compound; symmetry; case; functional; remark; net spin moment [μB per atom]; lab value
Fe3Pt2Ni5; C2/m; -; DFT-PBE; -; 1.2; -
rhombohedral Ni₆MoO₁₂; #148; -; DFT-r2SCAN; -; 0.3; -
TiVP₂S₆; -; isolated sheet, in-plane strain: +1.6%, biaxial; DFT-PBE; doubtful; 0.1; -
tetragonal TiVFe₂; #123; +2.4% [001] uniaxial strain; DFT-PBEsol; -; 0.2; -
tetragonal FeCoNi; #107; -; DFT (LDA); -; 1.6; Fe0.3333Co0.3333Ni0.3333 (alloy, Fm-3m): saturation moment per atom = 1.7 μB (5 K, SQUID magnetometry)
TiPtAl2; Fm-3m; at 4.5 GPa; DFT-PBEsol; -; 0.5; -
tetragonal TiNbO₄; #119; -; AM05; -; 0.1; -
L12-ordered Fe₃Pd; -; -; DFT-PBEsol; -; 2.1; -